First-principles data

NaAlS2 [I-42d]
functional: PBEsol
remark: without LO-TO splitting
ω_max(Γ): 448 1/cm

InAl3PSb3 [R3m]
functional: PBEsol
c33: 107.7 GPa
c44: 25.56 GPa
νH: 0.277
Vickers hardness HV from an empirical formula: 4.424 GPa
polycrystalline longitudinal sound velocity: 4.668 km/s
transverse wave speed cT in a polycrystalline solid: 2.591 km/s

2H-molybdenum ditelluride [P63/mmc], [0001] axis strained uniaxially by +1%
functional: DD-r²SCANH
computed minimum direct energy gap: 1.386 eV
observed: MoTe2 (P63/mmc): smallest direct gap 1.06 eV (roughly, as the A exciton's energy, at an unstated temperature, by spectroscopic ellipsometry, on exfoliated multilayer flakes)

AlSiP [R3m]
functional: PBEsol
volume: 20.4 Å3/atom

Ge2Te3 [P-31m]
functional: LDA
E_form: -0.02 eV per atom

Y3Ni2Au [P4/mmm]
functional: PET-OMat-S (machine-learned potential)
modulus of rigidity (Hill average): 32.76 GPa
polycrystalline Young's modulus (Hill): 87.03 GPa
c11: 128.0 GPa
c12: 61.51 GPa
c13: 61.84 GPa
c33: 135.0 GPa

ordered Rb0.5Na0.5AgTe [P-3m1]
functional: MACE-MPA-0 (machine-learned potential)
modulus of rigidity (Hill average): 12.88 GPa
polycrystalline Young's modulus (Hill): 32.85 GPa
c11: 63.00 GPa
c12: 27.56 GPa
c13: 13.20 GPa
c33: 22.09 GPa

Pb3P4 [P-43m]
functional: PBEsol
N(E) within ~0.2 eV of EF: 0.190 states/eV per atom
modulus of rigidity (Hill average): 16.25 GPa
polycrystalline Young's modulus (Hill): 37.37 GPa
c11: 35.56 GPa
c12: 8.91 GPa
c44: 18.55 GPa

ordered Cs0.5Na0.5GeF3 [Pm]
functional: r²SCAN+D3(BJ)-ATM+SOC
remark: doubtful
direction-averaged hole mass mh (harmonic mean): 1.869 m_e

Cd2HgSeTe2 [Cm]
functional: PET-OMat-S (machine-learned potential)
B0: 36 GPa

ordered Cd0.5Zn0.5PbAs2 [I-4], at the lattice parameters of CdZnPb2Sb4
functional: PBEsol
N(E) within ~0.2 eV of EF: 0.165 states/eV per atom

Mn3Ga2Al [Cmmm], [010], [001] shear strain component = +4.5%
functional: mBEEF
net magnetic moment μ: 1.40 Bohr magnetons per atom

LaTeI [P4/nmm]
functional: HSE06
volume: 34.4 Å3/atom

TiTa7 [P4/mmm]
functional: PET-OMat-S (machine-learned potential)
volume: 18.1 Å3/atom

WMo2Pt [P4/mmm]
functional: r2SCAN
volume: 15.4 Å3/atom

Ti2Pd2Au2InAl [P-4m2]
functional: PBEsol
remark: without LO-TO splitting
ω_max(Γ): 279 1/cm

TiMoGe2Si2 [Amm2], [001] axis strained uniaxially by -2%
functional: r2SCAN
largest Si–ligand distance in the first coordination shell: 2.711 Å
strain averaged over the two transverse directions: 0.477 %

Sn2CuIn [P4/mmm]
functional: LDA
remark: without LO-TO splitting
ω_max(Γ): 144 1/cm

Nb4C2PS [P-6m2]
functional: PBEsol
B0: 227 GPa

HfPtS4 [P-3m1]
functional: HSE06+D3(BJ)
remark: doubtful: it includes the strain energy of another functional's geometry
E_form: -1.18 eV per atom

chalcopyrite zinc silicon nitride, at p = 3 GPa
functional: HSE06
computed minimum direct energy gap: 4.781 eV

LaCu2Au [P4/mmm]
functional: HSE06
θD from elastic constants: 125.7 K

LiAg2La3O6 [C2/m]
functional: PBEsol
effective mass of electrons: 0.87 m_e

Al2SiTe [I-42d]
functional: HSE06
lattice parameter a: 5.951 Å
unit-cell edge length c: 11.91 Å
density ρ: 3.303 g/cm³
nearest-neighbor distance averaged over all atoms: 2.509 Å
shortest Te–X distance (X in the first shell): 2.740 Å
largest Te–ligand distance in the first coordination shell: 2.740 Å